Benchmark for SrBiS2F (P4/nmm)

Lattice constant c
- calculated, r²SCAN+D3(BJ): 13.91 Å
- calculated, PBE+D3(BJ): 13.93 Å
- measured: 13.814 Å (tetragonal LaOBiS2-type, powder, 300 K, synchrotron X-ray PDF refinement)

Volume
- calculated, rev-vdW-DF2: 22.85 Å³/atom
- calculated, HSE06+D3: 21.86 Å³/atom
- calculated, PET-MAD-S 1.6+D3(BJ) (machine-learned potential): 22.59 Å³/atom
- calculated, PBE+D3: 22.88 Å³/atom
- calculated, r²SCAN+D3(BJ): 22.58 Å³/atom
- calculated, PBEsol+D3(BJ): 21.88 Å³/atom
- calculated, optB88-vdW: 23.36 Å³/atom
- calculated, PBE+D3(BJ): 22.53 Å³/atom
- calculated, MACE-MPA-0+D3(BJ) (machine-learned potential): 22.76 Å³/atom
- calculated, r²SCAN+rVV10: 22.58 Å³/atom
- calculated, SevenNet-l3i5+D3(BJ) (machine-learned potential): 22.51 Å³/atom
- measured: 22.98 Å³/atom (300 K, diffraction)

Band gap
- calculated, r²SCAN+D3(BJ): 1.02 eV
- calculated, HSE06+D3: 1.16 eV
- calculated, GW (G0W0 from r²SCAN): 1.41 eV
- calculated, HSE06: 1.22 eV
- calculated, LDA: 0.65 eV
- calculated, HSE06@PBE: 1.13 eV
- calculated, rev-vdW-DF2: 0.78 eV
- calculated, r2SCAN: 1.07 eV
- calculated, PBEsol+D3(BJ): 0.78 eV
- calculated, vdW-DF: 0.84 eV
- calculated, LDA (VWN): 0.77 eV
- calculated, r²SCAN+rVV10: 1.00 eV
- calculated, PBE+D3(BJ): 0.86 eV
- measured: 1.07 eV (optical gap, at an unstated temperature, by optical absorption, on a powder)